DFT results

AuPd₂Zn₃ (space group P4/mmm) by PBEsol => calculated electronic band gap 0.00 eV
CdMgSSe (space group R3m), -2.25% equibiaxial strain in (0001) by GLLB-SC => calculated electronic band gap 2.64 eV
Cu₂NiO₂Se₂Sr₂ (space group I4/mmm) by PBEsol+SOC => calculated electronic band gap 0.00 eV
wurtz-kesterite CZSiS, +2% uniaxial deformation along [100], cell otherwise fixed by DD-RSH-CAM => calculated electronic band gap 3.57 eV [experiment: unstrained Cu2ZnSiS4 (α): band gap 3.0 eV (approximate value)]
LaMnP₂Ru (space group I4̄m2) by HISS => calculated electronic band gap 0.00 eV
delafossite silver aluminium oxide (space group R3̄m), -0.75% equibiaxial strain in (101̄0) by PBEsol => calculated electronic band gap 1.55 eV [experiment: unstrained AgAlO2 (3-layer polytype, R-3m): band gap 3.2 eV (powder, diffuse reflectance)]
ordered In₀.₂₅Al₀.₇₅As (space group P4̄3m), uniaxial strain ε = +0.8% along [001] by DD-r2SCANH => calculated electronic band gap 2.26 eV
Ga4AlN5 (space group I-4m2) by TM => calculated electronic band gap 2.10 eV [experiment: Al0.2Ga0.8N (alloy, P63mc): optical gap 3.88 eV (film, 298 K, n-type, on sapphire, transmission cut-off near 320 nm, optical transmission)]
Rh₂SnV (space group I4/mmm) by WC => calculated electronic band gap 0.00 eV
Ge₄Ni₂TaTi (space group P4mm), under 10 GPa by PBEsol => calculated electronic band gap 0.00 eV
Ca2MgAsSb (space group Cmc21) by HSE06 => calculated electronic band gap 1.67 eV
PbS₄Sr₂ (space group P2₁/m), at the lattice parameters of Sr₂GeS₄ by HSE06 => calculated electronic band gap 1.98 eV
AlInTe₃ (space group Cmc2₁) by rVV10 => calculated electronic band gap 0.28 eV
Pb7Sn3 (space group C2/m), +1% biaxial strain in the (001) plane by HSE06 => calculated electronic band gap 0.00 eV
Ti3C2N (space group Immm) by HSE03 => calculated electronic band gap 0.00 eV
BCNb₂ (space group Amm2) by HSE06 => calculated electronic band gap 0.00 eV
CuO₂Y (space group C2/m) by r2SCAN => calculated electronic band gap 2.92 eV [experiment: CuO2Y (phase not stated): optical gap 3.5 eV]
Cs₂H₄Mg (space group I4/mmm) by SCAN0 => calculated electronic band gap 5.00 eV
Ir₂Nb₃V₃ (space group R32) by HSE06 => calculated electronic band gap 0.00 eV
F₃MoNa₃O₃ (space group R3) by HSE06 => calculated electronic band gap 5.59 eV
Ga5P3As2 (space group C2) by HSE06 => calculated electronic band gap 2.16 eV [experiment: GaAs0.4P0.6 (alloy, F-43m): band gap 2.1 eV (300 K)]
I₆SnZr (space group R3̄) by r2SCAN => calculated electronic band gap 1.28 eV
Al₂GaP₃ (space group Immm), at the lattice parameters of GaAl₂As₃ by M11-L => calculated electronic band gap 0.00 eV
AlBAs2 (space group R3m), -2% biaxial strain in the (0001) plane by PBEsol => calculated electronic band gap 0.00 eV
CdLi₂SSeSnTe₂ (space group Cm) by HSE06 => calculated electronic band gap 1.44 eV
CdSe₃Zn₂ (space group P3m1) by HSE06 => calculated electronic band gap 1.85 eV
BaLi₂PSb (space group I4mm) by M11 => calculated electronic band gap 4.50 eV
GeNaSb (space group P6₃mc), +2% equibiaxial strain in (0001) by HSEsol+SOC (remark: doubtful: the gap is so narrow that the bands may be crossed or inverted) => calculated electronic band gap 0.14 eV
Ca₂O₃V (space group Immm), +1.6% uniaxial deformation along [010], cell otherwise fixed by HSE06 => calculated electronic band gap 3.54 eV
CaCd₅ (space group P6/mmm) by HSE06 => calculated electronic band gap 0.00 eV
In₂PbS₂Te₂ (space group R3m) by rVV10 => calculated electronic band gap 0.00 eV
BiSbSe2Te (space group Cm) by HISS => calculated electronic band gap 0.70 eV [experiment: BiSbSe2Te (alloy, R-3m): band gap 0.26 eV (5 K, onset of infrared transmittance)]